When InAlTe₂ (I4/mcm) is calculated with PET-MAD-S 1.6 (machine-learned potential) (remark: without LO-TO splitting), the top zone-centre optical mode is 348 cm^-1. Experiment gives FeAl (Pm-3m) at ambient pressure a band gap of 0 eV (metallic, no gap). When iron monoaluminide (Imma) (under 6 GPa pressure) is calculated with r2SCAN+SOC, the calculated energy band gap is 0.0 eV. Experiment gives Ga2S3 (Cc) a band gap of 3.2 eV. We ran HSE06 on hexagonal digallium trisulfide and found that its calculated energy band gap is 2.9 eV. We ran GLLB-SC on BeCd₃Se₂Te₂ (Cmm2) and found that its electron band mass is 0.13 m0. When RbLi₂YCl₆ (R-3) is calculated with r2SCAN, the unit-cell edge length a is 6.564 Å, the c-axis lattice parameter is 23.58 Å, the mass per unit volume is 2.270 g/cm^3, the mean nearest-neighbor separation is 2.629 Å, the shortest Rb–X distance (X in the first shell) is 3.310 Å and the maximum distance from Rb to its first-shell neighbors is 3.310 Å. When Sc₂InGaS₆ (Pm) is calculated with HSE06+D3, the calculated energy band gap is 2.8 eV. In the lab, SrSiO3 (C2/c) at ambient pressure shows a static permittivity of 7 (approximate value). When cubic perovskite strontium metasilicate (under 5 GPa pressure) is calculated with r2SCAN, the static εr is 18. We ran rMS-RPBEl on Y3Zn (P4/mmm) and found that its enthalpy of formation is -0.2 eV atom⁻¹. When Ag₂CdSnSe₂Te₂ (Fmm2) is calculated with HSE06, the calculated energy band gap is 0.4 eV. When Hf₃Ta₂NbC₆ (P-3m1) is calculated with PET-OMAD-S (machine-learned potential), the volume per atom is 12 Å3/atom. We ran r2SCAN+SOC on Mg₃Pt₂AuGa₃ (P-62m) and found that its enthalpy of formation is -0.6 eV atom⁻¹. When RhAlCu6 (P4/mmm) is calculated with HISS, the calculated energy band gap is 0.0 eV. When BaIr₂BAs (I4mm) is calculated with PET-OMat-S (machine-learned potential), the minimum optical phonon frequency ω_min at the Γ point (imaginary modes negative) is 70.25 cm^-1. We ran WC on SrCuIn₃ (I4mm) and found that its average DOS within approximately ±0.2 eV of the Fermi level is 0.384 states/eV per atom. We ran PBEsol on BaMgS₂ (Pmmn) and found that its enthalpy of formation is -1.8 eV atom⁻¹. We ran r2SCAN on AuIn₄AlTe₈ (P-42m) and found that its volume per atom is 35 Å3/atom. When KPbTlBr₆ (P312) is calculated with HSE06, the calculated energy band gap is 2.3 eV. When ScInSb₂S₆ (R3m) (+1.5% equibiaxial strain in (0001)) is calculated with r2SCAN+rVV10, the volume per atom is 24 Å3/atom. We ran PET-OMat-S (machine-learned potential) on Cd₄S₃O (P-43m) and found that its bulk elastic modulus is 60 GPa. We ran PET-MAD-S 1.6 (machine-learned potential) on VRuPtPd (Pmmm) and found that its minimum optical phonon frequency ω_min at the Γ point (imaginary modes negative) is 83.89 cm^-1. When SrCd2O3 (P-3m1) is calculated with PBEsol, the minimum optical phonon frequency ω_min at the Γ point (imaginary modes negative) is 85.13 cm^-1, the Tr(κL)/3 at 300 K is 4.756 W/m-K, the lattice thermal conductivity perpendicular to the c axis at 300 K is 4.873 W/m-K, the lattice contribution to the c-axis thermal conductivity at 300 K is 4.522 W/m-K and the average lattice thermal conductivity of the isotopically pure crystal at 300 K is 4.788 W/m-K. When SrYCd4 (I-4m2) is calculated with r2SCAN, the minimum optical phonon frequency ω_min at the Γ point (imaginary modes negative) is 36.30 cm^-1. We ran MS1 on Rb3AuBr2 (I4/mmm) and found that its hole conductivity effective mass (directional harmonic mean) is 1.492 m0. We ran LDA on CuBrCl (P2₁/m) (lattice fixed to that of AgBrCl) (remark: doubtful: it relaxed to a cell whose proportions differ from the given one's by over 8%) and found that its average DOS within approximately ±0.2 eV of the Fermi level is 1.258 states/eV per atom and its largest local magnetic moment (spin contribution) is 0.000 Bohr magnetons. When Y₂Ir₂Cu (Immm) is calculated with r2SCAN, the unit-cell edge length a is 4.191 Å, the cell parameter along the b axis is 5.675 Å, the c-axis lattice parameter is 8.199 Å, the mass per unit volume is 10.66 g/cm^3, the mean nearest-neighbor separation is 2.704 Å and the shortest Y–X distance (X in the first shell) is 2.860 Å. We ran PET-OMat-S+D3(BJ) (machine-learned potential) on BaTiP₂S₈ (P-3) and found that its stiffness matrix element C44 is 24.89 GPa, its VRH Poisson's ratio is 0.223, its longitudinal acoustic velocity (polycrystalline average) is 4.728 km s⁻¹, its polycrystalline transverse sound velocity is 2.822 km s⁻¹ and its Debye temperature from elastic constants is 337.0 K. We ran r2SCAN on Hg4ZnSSe4 (R3m) and found that its mass per unit volume is 7.362 g/cm^3, its mean nearest-neighbor separation is 2.571 Å, its unit-cell edge length a is 4.254 Å, its c-axis lattice parameter is 52.50 Å and its Hg-site bond length averaged over the 4 nearest neighbours is 2.637 Å. When LiTaSe₂ (P-6m2) is calculated with TASK, the calculated smallest direct gap is 1.743 eV. We ran HSE12s on Cd₂Hg₃S₃Se₂ (Imm2) (-1.2% equibiaxial strain in (001)) and found that its calculated energy band gap is 0.8 eV. In experiments on unstrained ZnTiO3 (R-3), the band gap is 3.1 eV. We ran HLE17 on LN-type zinc metatitanate (-3% equibiaxial strain in (0001)) and found that its calculated smallest direct gap is 3.074 eV. When A15 V₃Au (+2.4% equibiaxial strain in (001)) is calculated with LDA, the minimum optical phonon frequency ω_min at the Γ point (imaginary modes negative) is 65.86 cm^-1. When MnGa2Se4 (I-4) (-3.6% biaxial strain in the (001) plane) is calculated with mBJ, the total magnetic moment per atom is 0.7 Bohr magnetons per atom.